Formula  Space group  System  Method  Theoretical smallest direct gap [eV]  experiment
Cu2MgSiO4  C2/m, #12  -  PBEsol  1.658  -
MgMoO4  P2_1/c, #14  -  PBEsol  4.449  MgMoO4 (C2/m): band gap = 4.97 eV (single crystal, optical absorption edge)
Mg3ZnS4  I-42m, #121  at the lattice parameters of Mg3ZnSe4  HSE06  3.474  -
8H-SiC  P63mc  at 5 GPa  HSE06  3.884  SiC (3C, F-43m) at ambient pressure: smallest direct gap = 6.0 eV (298 K)
γ-GaSe  R3m  +3% shear strain between [11-20] and [1-100]  HISS  2.271  unstrained GaSe (R3m): band gap = 2.1 eV (Photoluminescence)
rhombohedral Bi2Te3  R-3m  -  TASK  1.120  smallest direct gap = 0.18 eV
NaLi2YP2  P-3m1, #164  -  mBJ  1.904  -
K2CuIrH6  P-3m1, #164  biaxial ε∥ = +1%, (0001) plane  evGW0@PBEsol  3.736  -
Cd2Al2S2Se3  P-3m1, #164  at the lattice parameters of Mg2Al2S2Se3  HSE06+D3  1.828  -
ZnBiI  Cmcm  -  MN15  1.368  -
LaAlO3  P2_1/m, #11  -  HSE06  5.926  LaAlO3 (perovskite, R-3c): band gap = 5.6 eV
KCuS  P6_3/mmc, #194  -  LDA  0.829  -